DFT results

PNO (#145) was studied in GGA-PBEsol, where its cell volume per atom equals 11.3 Å3/atom. Within PET-OMat-S (machine-learned potential), WMoVC3 (tungsten molybdenum vanadium carbide) (#174) is found to have a cell volume per atom of 10.1 Å3/atom. Within MS-B86bl, intermetallic IrCuSn4 (#123) is found to have a cell volume per atom of 21.6 Å3/atom. rock-salt indium monoselenide (#225) (+1% uniaxial strain along [001]) was studied in rev-vdW-DF2, where its cell volume per atom equals 25.6 Å3/atom. Within GGA-PBEsol, CaTaGe (P4/nmm) is found to have a cell volume per atom of 21.4 Å3/atom. Within SOGGA, SrRu2BGe2 (#123) is found to have a cell volume per atom of 16.0 Å3/atom. BaNi2Ti2O7 (barium nickel titanium oxide) (#139) was studied in GGA-PBEsol (remark: not the ground state), where its cell volume per atom equals 10.9 Å3/atom. Within PET-OMAD-S (machine-learned potential), intermetallic IrRu3 (#47) is found to have a cell volume per atom of 13.5 Å3/atom. Within GGA-PBEsol, SrK2SiS3Se (#1) is found to have a cell volume per atom of 25.8 Å3/atom. intermetallic Lu2ZrIn (#123) was studied in optB88-vdW, where its cell volume per atom equals 25.2 Å3/atom. Within GGA-PBEsol, intermetallic ScPdAg (#42) is found to have a cell volume per atom of 17.2 Å3/atom. Within GGA-PBEsol, dimolybdenum carbide (#162) is found to have a cell volume per atom of 12.2 Å3/atom. HfSb2 (P4/nmm) was studied in TPSS, where its cell volume per atom equals 24.1 Å3/atom. Experimentally, HfSb2 (Pnnm) has a volume of 24.00 Å³/atom (diffraction). YFe2Al2C (yttrium iron aluminum carbide) (#123) was studied in MS-PBEl, where its cell volume per atom equals 13.7 Å3/atom. Within r²SCAN, Sn2Pb2CGe3 (#25) is found to have a cell volume per atom of 26.7 Å3/atom. α-magnesium metal (-2.4% uniaxial strain along [11-20]) was studied in WC, where its cell volume per atom equals 22.3 Å3/atom. As measured, unstrained Mg (P63/mmc) has a volume of 23.79 Å³/atom (diffraction).